First-principles data

| Formula | Space group | System | Theory | Remark | Result | observed |
|---|---|---|---|---|---|---|
| NbC | P-6m2 | - | r²SCAN | - | mean density of states in a window of roughly ±0.2 eV centred on EF 0.792 states/eV per atom; mean Fermi speed 3.691 10⁵ m/s; Hill-averaged shear modulus GH 94.50 GPa; polycrystalline Young's modulus (Hill) 254.8 GPa; total energy with respect to the NaCl-type structure 440.0 meV atom⁻¹; Poisson's ratio νH in the Hill approximation 0.348 | NbC (Fm-3m): Young's modulus = 580 GPa, Poisson's ratio = 0.22 (experiment of Brown et al. 1966); NbC (cubic, Fm-3m): shear modulus = 200 GPa (293 K) |
| B2Al2NP3 | P3m1 | uniaxial ε_[11-20] = +1%, ε⊥ = 0 | r²SCAN-L | - | mean density of states in a window of roughly ±0.2 eV centred on EF 0.029 states/eV per atom | - |
| Au2CuGa | P4/mmm | - | LDA | - | mean density of states in a window of roughly ±0.2 eV centred on EF 0.280 states/eV per atom; mean Fermi speed 10.89 10⁵ m/s | - |
| CeZnPO | R-3m | - | BEEF-vdW | - | mean density of states in a window of roughly ±0.2 eV centred on EF 1.213 states/eV per atom; spin polarization ratio near the Fermi energy 99.81 %; largest on-site spin moment 0.903 Bohr magnetons | - |
| Cu2Au6In | Immm | - | r²SCAN+rVV10 | - | mean density of states in a window of roughly ±0.2 eV centred on EF 0.286 states/eV per atom | - |
| MoTaS2Se2 | P-6m2 | under biaxial strain of +1.6% in the (0001) plane | r²SCAN+rVV10 | - | mean density of states in a window of roughly ±0.2 eV centred on EF 0.455 states/eV per atom | - |
| Hf5Ag3 | P4/mmm | at the lattice parameters of Hf5Zn3 | N12 | - | mean density of states in a window of roughly ±0.2 eV centred on EF 0.701 states/eV per atom | - |
| Pd4Ag5 | Immm | under biaxial strain of +3% in the (100) plane | PBEsol | - | mean density of states in a window of roughly ±0.2 eV centred on EF 0.512 states/eV per atom; average of the two in-plane principal stresses (tension taken as positive) 6.706 GPa | - |
| Ge4SiC5 | Cm | +1.5% uniaxial strain along [010], other dimensions held | PBEsol | doubtful | mean density of states in a window of roughly ±0.2 eV centred on EF 0.125 states/eV per atom | - |
| In3As2Sb | P-3m1 | uniaxially strained by +2.4% along [0001] | HSE06 | - | mean density of states in a window of roughly ±0.2 eV centred on EF 0.354 states/eV per atom | - |
| Hf5Sb4 | I4/m | - | HSE12s | - | mean density of states in a window of roughly ±0.2 eV centred on EF 0.748 states/eV per atom | - |
| Sc2Mg3Ge | Pm | - | HSE06 | - | mean density of states in a window of roughly ±0.2 eV centred on EF 0.667 states/eV per atom | - |
| Ni2AuSn | Ama2 | at 4 GPa | HSE06 | - | mean density of states in a window of roughly ±0.2 eV centred on EF 0.408 states/eV per atom | - |
| MnPt3Ni4 | P4/mmm | biaxially strained by +1% in the (001) plane, cell otherwise fixed | PBEsol | not the ground state | mean density of states in a window of roughly ±0.2 eV centred on EF 1.439 states/eV per atom; spin polarization ratio near the Fermi energy -24.70 %; largest on-site spin moment 3.377 Bohr magnetons; E_MCA (positive: easy axis, negative: easy plane) 0.311 meV atom⁻¹; K_MCA (> 0 for an easy axis) 3.893 MJ/m³; element-resolved orbital moment for the most magnetic element 0.005 Bohr magnetons | - |
| HfNb2WC3 | R3m | under 1.5 GPa | PBEsol | - | mean density of states in a window of roughly ±0.2 eV centred on EF 0.404 states/eV per atom | - |
| Pt2Au | Fd-3m | at the lattice parameters of Pt2Cu | PBEsol | - | mean density of states in a window of roughly ±0.2 eV centred on EF 0.512 states/eV per atom | - |